Calculated properties

Crystal & Space group & Case & Theory & Result & expt. \\
\hline
hexagonal WC & P-6m2 & - & r2SCAN & mean atomic volume 10.4 Å³/atom & volume = 10.32 Å³/atom (diffraction) \\
Zr6N & P-31m & - & r2SCAN & ΔHf -0.57 eV/atom & - \\
monoclinic Sc6CN2 & C2/m & interstitial hydrogen atom (H(i)) & r2SCAN & binding energy Eb of one inserted H atom 0.90 eV; lattice volume expansion due to a single hydrogen interstitial -1.5 Å^3; H-induced change in net cell magnetic moment (one atom added) 0.00 Bohr magnetons & - \\
orthorhombic Co2CrTi3(131) & Cmmm & spin polarization neglected & r2SCAN & WF 4.43 eV & - \\
cubic lead polonide & Fm-3m & - & r2SCAN & ΔHf -0.36 eV/atom & - \\
orthorhombic Rh6VTi5 & Immm & - & LDA & total magnetic moment per atom 0.00 μ_B/atom & - \\
CaAg & Pm-3m & - & r2SCAN & total magnetic moment per atom 0.00 μ_B/atom & - \\
monoclinic BiHf2(001) & C2/m & - & the study of adsorption in BEEF-vdW (on RPBE's structures) & BEEF-vdW ensemble spread of the H* binding energy 0.07 eV; BEEF-vdW ensemble spread of the Cl* binding energy 0.16 eV; BEEF-vdW ensemble uncertainty in the adsorption energy difference between H and Cl 0.15 eV & - \\
orthorhombic In5Hf3 & Cmmm & - & r2SCAN & degree of elongation of the equilibrium particle shape 1.06; flatness of the equilibrium crystal shape 1.01; surface energy weighted by Wulff facet area fractions 1.04 J/m^2; energy of formation of a 5 nm nanocrystal -0.017 eV/atom; Wadell sphericity of the Wulff polyhedron 0.91 & - \\
monoclinic MnBO3(10-1) & C2/c & - & the study of adsorption in HSE06+D4 (starting from r2SCAN's structures) & OH adsorption energy (HSE06+D4) 1.55 eV & - \\
monoclinic TaY11F36 & C2 & - & r2SCAN & ρ_calc 5.56 g/cm^3; energy above the convex hull of competing phases 82 meV atom⁻¹; energy of cohesion 6.06 eV/atom & - \\
orthorhombic Ag10Mg3La4 & Cmce & - & r2SCAN & total magnetic moment per atom 0.00 μ_B/atom & - \\